First-principles data

BLYP predicts that CdAu [#221] (using the AuZn cell parameters) has an electronic density of states near the Fermi level (within about 0.2 eV) of 0.223 states/eV per atom.
PW91 gives AgCu2Sn [Amm2] an electronic density of states near the Fermi level (within about 0.2 eV) of 0.258 states/eV per atom.
LDA predicts that AuInP₂ [#115] has an electronic density of states near the Fermi level (within about 0.2 eV) of 0.215 states/eV per atom and a Fermi velocity averaged over the Fermi surface of 6.599 10⁵ m/s.
PBE predicts that Ni₃TaTi₂Ge₃ [#38] has an electronic density of states near the Fermi level (within about 0.2 eV) of 0.561 states/eV per atom.
PBEsol gives CoFeB₂ [#26] an electronic density of states near the Fermi level (within about 0.2 eV) of 0.573 states/eV per atom, a spin polarisation near the Fermi level of -65.06 % and a maximum atom-resolved spin moment of 0.994 μ_B.
rev-vdW-DF2 predicts that MoHfS₃Te [#156] (ε_biax = +2% in the (0001) plane) has an electronic density of states near the Fermi level (within about 0.2 eV) of 0.281 states/eV per atom, a strain-induced change in total energy of 10.47 meV per atom and an average in-plane stress (σ_xx + σ_yy)/2 (tensile > 0) of 3.854 GPa.
PBEsol gives L12 FeNi₃ [#221] an electronic density of states near the Fermi level (within about 0.2 eV) of 0.710 states/eV per atom, a Fermi velocity averaged over the Fermi surface of 3.388 10⁵ m/s, a spin polarisation near the Fermi level of -58.72 % and a maximum atom-resolved spin moment of 2.863 μ_B. Experiment gives it an ordered moment of 2.75 μB (for Fe, neutron diffraction).
optB88-vdW gives stannous telluride (SnTe) [#194] an electronic density of states near the Fermi level (within about 0.2 eV) of 0.112 states/eV per atom and an energy relative to the Cmcm phase of 23.02 meV per atom.
PBE predicts that TiZrSi₂ [#47] has an electronic density of states near the Fermi level (within about 0.2 eV) of 0.535 states/eV per atom and a Fermi velocity averaged over the Fermi surface of 4.339 10⁵ m/s.
r2SCAN predicts that rock-salt niobium(III) nitride (external pressure of 4 GPa) has an electronic density of states near the Fermi level (within about 0.2 eV) of 0.431 states/eV per atom and a Fermi velocity averaged over the Fermi surface of 8.883 10⁵ m/s.
PBEsol gives TiZrSe₄ [#10] (ε_biax = -2.4% in the (100) plane) (remark: doubtful) an electronic density of states near the Fermi level (within about 0.2 eV) of 0.204 states/eV per atom.
RPBE predicts that Ni₂Zr [#227] has an electronic density of states near the Fermi level (within about 0.2 eV) of 1.012 states/eV per atom.
PBE+D3(BJ) gives PtIrO₄ [#164] (ε_biax = +0.8% in the (0001) plane) an electronic density of states near the Fermi level (within about 0.2 eV) of 0.454 states/eV per atom, a strain-induced change in total energy of 2.096 meV per atom and an average in-plane stress (σ_xx + σ_yy)/2 (tensile > 0) of 3.436 GPa.
SCAN predicts that HfTiB2 [P21/m] (-1% biaxial strain in the (001) plane) has an electronic density of states near the Fermi level (within about 0.2 eV) of 0.462 states/eV per atom.
PBEsol predicts that CdPdAl2 [Fm-3m] has an electronic density of states near the Fermi level (within about 0.2 eV) of 0.526 states/eV per atom and a Fermi velocity averaged over the Fermi surface of 7.080 10⁵ m/s.
r2SCAN predicts that trizinc diarsenide (Zn₃As₂) [#224] has an electronic density of states near the Fermi level (within about 0.2 eV) of 0.121 states/eV per atom.
PBEsol gives CsCl-type RuHf an electronic density of states near the Fermi level (within about 0.2 eV) of 0.231 states/eV per atom, a Fermi velocity averaged over the Fermi surface of 7.269 10⁵ m/s, an isotropically averaged Drude plasma energy of 4.442 eV and an orientationally averaged ρλ figure of merit of 20.78 10⁻¹⁶ Ω m².
r2SCAN predicts that BaCaMn2Bi4 [P4mm] (+2% biaxial strain in the (100) plane) (remark: not the ground state; doubtful) has an electronic density of states near the Fermi level (within about 0.2 eV) of 0.511 states/eV per atom.
PBEsol predicts that Ga₂CuLa [#65] (external pressure of 9 GPa) has an electronic density of states near the Fermi level (within about 0.2 eV) of 0.725 states/eV per atom.
PBE gives MnCrP₂ [#164] (using the CrMnAs₂ cell parameters) an electronic density of states near the Fermi level (within about 0.2 eV) of 0.639 states/eV per atom, a Fermi velocity averaged over the Fermi surface of 3.571 10⁵ m/s, a spin polarisation near the Fermi level of 14.66 % and a maximum atom-resolved spin moment of 2.948 μ_B.
PBE gives Ti2AgCu [P4mm] (+3.38% shear strain between [001] and [100]) an electronic density of states near the Fermi level (within about 0.2 eV) of 0.610 states/eV per atom, a Fermi velocity averaged over the Fermi surface of 3.576 10⁵ m/s, a strain-induced change in total energy of 4.664 meV per atom and a tangential stress of 2.768 GPa.
revPBE gives Hf₄C₃N [#166] an electronic density of states near the Fermi level (within about 0.2 eV) of 0.150 states/eV per atom.
PBE gives GaAlAsBi [#160] an electronic density of states near the Fermi level (within about 0.2 eV) of 0.094 states/eV per atom.
r2SCAN+rVV10 predicts that Fe₄V [#69] (remark: doubtful) has an electronic density of states near the Fermi level (within about 0.2 eV) of 0.679 states/eV per atom, a spin polarisation near the Fermi level of -2.44 % and a maximum atom-resolved spin moment of 2.575 μ_B.
SCAN gives Si4C3Ge [Pmm2] an electronic density of states near the Fermi level (within about 0.2 eV) of 0.107 states/eV per atom.
rev-vdW-DF2 gives ZrMoS4 [P2/m] (at 4 GPa) an electronic density of states near the Fermi level (within about 0.2 eV) of 0.566 states/eV per atom.
revTPSS gives manganese bismuthide (MnBi) [#194] an electronic density of states near the Fermi level (within about 0.2 eV) of 0.472 states/eV per atom, a Fermi velocity averaged over the Fermi surface of 5.717 10⁵ m/s, a spin polarisation near the Fermi level of 3.95 % and a maximum atom-resolved spin moment of 3.395 μ_B. As measured, MnBi (P63/mmc) has an ordered moment of 3.9 μB (for Mn, at 5 K, by neutron diffraction, on a single crystal).
r2SCAN gives ZnB₄Sn [#47] (external pressure of 8 GPa) an electronic density of states near the Fermi level (within about 0.2 eV) of 0.166 states/eV per atom.
PBE predicts that α-manganous sulfide [#225] (remark: not the ground state) has an electronic density of states near the Fermi level (within about 0.2 eV) of 0.497 states/eV per atom, a Fermi velocity averaged over the Fermi surface of 5.458 10⁵ m/s, a spin polarisation near the Fermi level of -0.57 % and a maximum atom-resolved spin moment of 4.056 μ_B. Experimentally, MnS (Fm-3m) has an ordered moment of 5 μB (α, for Mn, low temperature, neutron diffraction).
PBEsol gives BiFePb₂O₆ [#225] (remark: not the ground state; doubtful) an electronic density of states near the Fermi level (within about 0.2 eV) of 0.186 states/eV per atom and a spin polarisation near the Fermi level of -77.96 %.
PBE predicts that BAlAsSb [#160] has an electronic density of states near the Fermi level (within about 0.2 eV) of 0.200 states/eV per atom and a Fermi velocity averaged over the Fermi surface of 4.030 10⁵ m/s.
SCAN predicts that MoTaS₂Te₂ [#187] (uniaxial strain ε = +0.8% along [0001]) has an electronic density of states near the Fermi level (within about 0.2 eV) of 0.681 states/eV per atom.